Simulation summary

We ran revPBE on hexagonal sodium antimonide and found that its lowest optical phonon at the zone centre (negative if imaginary) is 49.52 cm⁻¹.
When rhombohedral ordered InP₀.₂As₀.₄Sb₀.₄ [R3m] is calculated with PBE, the volume is 31.6 Å³/atom.
When monoclinic Cs₂N₂O₃S₃ [Pm] is calculated with PBEsol, the hole mass (harmonic mean over directions) is 2.890 m_e.
In experiments on Ni3Fe (Pm-3m), the saturation moment per atom is 1.183 μB (magnetic induction). When awaruite (Ni₃Fe) is calculated with PBE, the net magnetic moment is 1.18 μB/atom.
We ran r²SCAN on cubic intermetallic CoNiAl [F-43m] (in the CoCuAl lattice) and found that its density of states within about 0.2 eV of the Fermi level is 1.419 states/eV per atom, its mean Fermi velocity is 2.134 10⁵ m/s, its spin polarisation near the Fermi level is -72.13 % and its largest spin moment on one atom is 1.878 μB.
When HfZrRu2O8 [C222] is calculated with SevenNet-l3i5 (machine-learned potential) (remark: not the ground state), the bulk modulus is 202 GPa.
When Sc2GeSiO7 [Cm] is calculated with PBE (remark: without LO-TO splitting), the highest zone-center phonon frequency is 1053 cm-1.
When an atomically thin sheet of BN (boron nitride) (biaxial in-plane strain ε = +2%) is calculated with PET-MAD-S 1.6 (machine-learned potential) (remark: without LO-TO splitting), the highest zone-center phonon frequency is 1143 cm-1.
We ran GFN1-xTB (tight binding) on trigonal HfSi₅C₆ [P3m1] and found that its lowest optical phonon at the zone centre (negative if imaginary) is 46.14 cm⁻¹.
We ran PBEsol on trigonal ordered AlP₀.₅As₀.₅ [P3m1] (-3% uniaxial deformation along [0001], cell otherwise fixed) and found that its energy relative to the unstrained cell is 10.24 meV/atom and its uniaxial stress, positive in tension is -4.999 GPa.
We ran r²SCAN on tetragonal lanthanum nickel bismuth silicide (LaNi₂BiSi) [I4mm] (in the LaNi₂SnSi lattice) and found that its density of states within about 0.2 eV of the Fermi level is 0.503 states/eV per atom.
When orthorhombic yttrium indium gallium nitride (YInGaN₃) [Imm2] is calculated with PBEsol, the volume is 12.2 Å³/atom.
When cubic zinc tin telluride (ZnSn₃Te₄) [Pm-3m] is calculated with SevenNet-0 (machine-learned potential), the shear modulus (Hill average) is 16.08 GPa, the Young's modulus (Hill average) is 42.18 GPa, the elastic constant C11 is 90.59 GPa, the elastic constant C12 is 10.59 GPa, the elastic constant C44 is 7.79 GPa and the Poisson's ratio (Hill average) is 0.311.
When rhombohedral ordered Ga₀.₆Al₀.₄P₀.₄Sb₀.₆ [R3m] (in the Ga₃Al₂As₂Sb₃ lattice) is calculated with PBE, the mean distance to the nearest neighbour is 2.551 Å and the mean distance from the P site to its 4 nearest neighbours is 2.522 Å.
We ran PBEsol on GeSi3O8 [P2/m] (-1% biaxial strain in the (010) plane) and found that its calculated smallest direct gap is 4.000 eV.
When cubic intermetallic CrFeCoAg [F-43m] (in the CrFeCoZn lattice) is calculated with PBEsol, the mean distance to the nearest neighbour is 2.499 Å and the mean distance from the Ag site to its 8 nearest neighbours is 2.499 Å.